Computed values

Crystal & Space group & Method & Enthalpy of formation [eV per atom] & expt. \\
\hline
CsNaCaI4 & Pnma & DFT (r2SCAN) & -1.73 & - \\
Hf12MgLi3N16 & C2/m, no. 12 & DFT (r2SCAN) & -1.82 & - \\
InZnMg3AsSe4 & R3m, no. 160 & DFT (r2SCAN) & -1.10 & - \\
MgSiO3 post-perovskite & Cmcm, no. 63 & DFT (r2SCAN) & -2.82 & MgSiO3 (orthoenstatite, Pbca): formation enthalpy = -1546.3 kJ/mol (298 K, calorimetry) \\
Cs2LiBiO3 & Pnma & hybrid DFT (HSE06) & -1.37 & - \\
SO2 & Aea2, no. 41 & r²SCAN+rVV10 & -1.08 & - \\
PF3·2HF & P1 & r²SCAN+rVV10 & -2.08 & - \\
NiCoSi4 & R-3m, no. 166 & DFT (r2SCAN) & -0.42 & - \\
Co5Ge2B & I4/mcm & DFT (r2SCAN) & -0.05 & - \\
hexagonal Gd2O3 & P-3m1 & hybrid DFT (HSE06) & -3.51 & Gd2O3 (Ia-3): formation enthalpy = -1817.1 kJ/mol (298 K) \\
NiP3 & Im-3, no. 204 & DFT (r2SCAN) & -0.33 & formation enthalpy = -39.318 kcal/mol (298 K) \\
CdMg11O12 & P4/mmm, no. 123 & hybrid DFT (HSE06) & -2.61 & - \\
wurtzite AlSb & - & DFT (r2SCAN) & -0.26 & AlSb (zincblende, F-43m): formation enthalpy = -50.2 kJ/mol (300 K) \\
Zn4Be3Ge3O13 & P-43n & DFT (r2SCAN) & -2.04 & - \\
Rh8Ni3 & C2/m, no. 12 & DFT (r2SCAN) & 0.04 & - \\
Bi6Ba5O18 & P1, no. 1 & DFT (r2SCAN) & -1.82 & - \\
monoclinic ZnAs2 & - & r²SCAN+rVV10 & -0.20 & formation enthalpy = -73.61 kJ/mol (emf of a molten-salt cell) \\
CoSi3 & P-3m1, no. 164 & DFT (r2SCAN) & -0.21 & - \\
GaAuI4 & I-4, no. 82 & DFT (r2SCAN) & -0.39 & - \\
Hf2ZnS4 & P-4m2, no. 115 & DFT (r2SCAN) & -1.50 & - \\
V2Li2SeS3 & Pmc21, no. 26 & r²SCAN+rVV10 & -1.29 & - \\
TiNi11Be8 & P4/mmm & DFT (r2SCAN) & -0.46 & - \\
InHgCsSe3 & C2/c, no. 15 & DFT (r2SCAN) & -0.86 & - \\
FeSrO4 & I41/a, no. 88 & r²SCAN+U & -1.65 & - \\